Calculated properties

| compound | symmetry | system | functional | remark | result | experiment |
|---|---|---|---|---|---|---|
| Hf2Si2SO7 | Cm | - | MACE-MPA-0 (machine-learned potential) | - | bulk modulus B0 112 GPa | - |
| BaFCl | P4/nmm | -1.5% biaxial strain in the (100) plane, other dimensions held | PET-OMat-S (machine-learned potential) | - | E_strain 3.393 meV atom⁻¹; mean in-plane stress σ∥ (positive = tensile) -1.546 GPa | - |
| Al2TaTi | P4/mmm | - | BLYP | - | near-Fermi-level density of states (DOS, window half-width ≈ 0.2 eV) 0.664 states/eV per atom | - |
| tin(IV) chloride (SnCl4) | P2/c | - | PBE+D3(BJ) | - | atomic volume 27 Å³/atom | - |
| Al2AuNiBa | P4/nmm | - | PBE | - | maximum spin magnetic moment on a single atom 0.000 Bohr magnetons | - |
| NbTiHf2N4 | R3m | -1% biaxial strain in the (0001) plane | PBEsol | - | out-of-plane strain ε⊥ for the (0001) orientation 0.904 % | - |
| SnSi3C4 | P-43m | - | HSE06@PBE | - | calculated bandgap 2.5 eV | - |
| TiZrN2 | P3m1 | +1% biaxial strain in the (0001) plane, other dimensions held | LDA | - | near-Fermi-level density of states (DOS, window half-width ≈ 0.4 eV) 0.374 states/eV per atom; E_strain 4.025 meV atom⁻¹; mean in-plane stress σ∥ (positive = tensile) 6.259 GPa | - |
| zirconium(IV) sulfide (ZrS2) | - | sheet | PBEsol | - | conduction band minimum below the vacuum level 5.4 eV | - |
| rutile stannic oxide | P42/mnm | - | revPBE | - | atomic volume 13 Å³/atom | volume 11.92 Å³/atom (diffraction) |
| WMoP2I2 | P-6m2 | - | rev-vdW-DF2 | - | near-Fermi-level density of states (DOS, window half-width ≈ 0.2 eV) 0.672 states/eV per atom | - |
| Al3ScN4 | Cc | - | r2SCAN | doubtful: it includes the strain energy of another functional's geometry | E − E(Cm order, 42% unlike pairs) -9.467 meV atom⁻¹ | - |
| HgCu2SiTe4 | Aem2 | - | WC | doubtful: it includes the strain energy of another functional's geometry | total-energy difference E − E(ordered I-42m) 21.92 meV atom⁻¹ | - |
| cristobalite-like boron phosphate | - | - | PBEsol | - | static k value 5 | - |
| GaSc2Y2N5 | R3m | -3% biaxial strain in the (0001) plane, other dimensions held | MS2 | - | hole conductivity effective mass (directional harmonic mean) 0.503 mₑ | - |
| SnHfSr2O6 | C2/m | at 4.5 GPa | PBE | - | average electron effective mass 0.39 mₑ | - |
| Hg2SSe | Cm | - | PBEsol | - | atomic volume 27 Å³/atom | - |
| Ti3Mo3C2N4 | P3m1 | - | LDA | - | atomic volume 10 Å³/atom | - |
| Pb2GaSbO6 | P4/mmm | +2% biaxial strain in the (100) plane | PBE | - | unit-cell parameter c 8.300 Å; crystallographic density Dx 8.708 g/cm³; average nearest-neighbor distance 2.138 Å; d_min(Ga–first shell) 1.975 Å; longest Ga bond length in the first coordination shell 2.144 Å; out-of-plane strain ε⊥ for the (100) orientation -1.275 % | - |
| Co3Cu | Cmmm | - | PBEsol | doubtful | avg. Fermi velocity vF 2.720 10⁵ m/s | - |
| CuTi | P-6m2 | - | r2SCAN | - | near-Fermi-level density of states (DOS, window half-width ≈ 0.2 eV) 1.019 states/eV per atom; avg. Fermi velocity vF 3.114 10⁵ m/s | - |
| SnSi3 | Pm | - | LDA | - | calculated bandgap 0.2 eV | - |
| yttrium orthoaluminate (YAlO3) | R3m | on the lattice of ScAlO3 | r2SCAN | - | average electron effective mass 0.76 mₑ | - |
| MnBa2SeO6 | R-3m | - | r2SCAN | - | maximum spin magnetic moment on a single atom 4.350 Bohr magnetons | - |
| SnGe | P63/mmc | - | PW91 | - | atomic volume 25 Å³/atom | - |
| rock salt lead(II) selenide | Fm-3m | - | PET-MAD-S 1.6 (machine-learned potential) | doubtful: it includes the strain energy of another functional's geometry | heat of formation -0.7 eV per atom | formation enthalpy -103.2 kJ/mol (clausthalite, 298 K) |
| petedunnite (CaZnSi2O6) | C2/c | - | SevenNet-0 (machine-learned potential) | - | heat of formation -2.7 eV per atom | - |
| TaTiC2 | P4/mmm | - | TPSS | - | near-Fermi-level density of states (DOS, window half-width ≈ 0.2 eV) 0.299 states/eV per atom; avg. Fermi velocity vF 6.941 10⁵ m/s | - |
| stishovite (SiO2) | P42/mnm | - | PBEsol | - | calculated minimum direct band gap 5.132 eV | optical gap 8.75 eV (single crystal, 290 K, optical absorption threshold) |
| ScAlO3 | Cm | - | PBE | - | atomic volume 11 Å³/atom | ScAlO3 (Pnma): volume 9.30 Å³/atom (293 K, diffraction) |
| MoSeTe | P-6m2 | +2% biaxial strain in the (0001) plane, other dimensions held | r2SCAN | - | calculated minimum direct band gap 0.462 eV | - |
| Li2GeTeO6 | R3 | - | PBE | - | average electron effective mass 0.55 mₑ | - |